DFT results

Crystal; Symmetry; System; measured; Theory; Remark; Result
HfZrO4; P-4m2; -; -; SCAN; -; cell volume per atom 11.1 Å³/atom
PtRb2F6; P-3m1, #164; in the K2PtF6 lattice; -; DFT (PBE); without LO-TO splitting; top zone-centre optical mode 567 cm-1
AuAlOSe; R3m; -; -; PBE+D3; -; "density of states N(E) averaged over approximately E_F ± 0.2 eV 0.281 states/eV per atom; average v_F 8.557 10⁵ m/s"
Si; Ia-3, #206; -; volume = 18.26 Å³/atom (diffraction); PET-OMat-S (machine-learned potential); -; cell volume per atom 18.4 Å³/atom
Cd2Hg3S3Se2; R3m; -; -; r2SCAN meta-GGA; -; cell volume per atom 27.2 Å³/atom
GeSi6C6Sn; R3m, #160; -; -; DFT (PBE); -; frequency of the lowest Γ-point optical mode (negative values denote imaginary frequencies) 52.83 cm-1
ordered ZrSe0.25Te1.75; P3m1, #156; -; -; rVV10; -; "density of states N(E) averaged over approximately E_F ± 0.4 eV 0.430 states/eV per atom; isotropic shear modulus μ (Hill approximation) 13.21 GPa; Hill Young's modulus E_H 34.98 GPa; single-crystal elastic constant C11 79.34 GPa; single-crystal elastic constant C12 30.33 GPa; single-crystal elastic constant C13 14.42 GPa"
ordered Sn0.5Ge0.5; R3m, #160; -; -; DFT (PBEsol); -; density of states N(E) averaged over approximately E_F ± 0.2 eV 0.118 states/eV per atom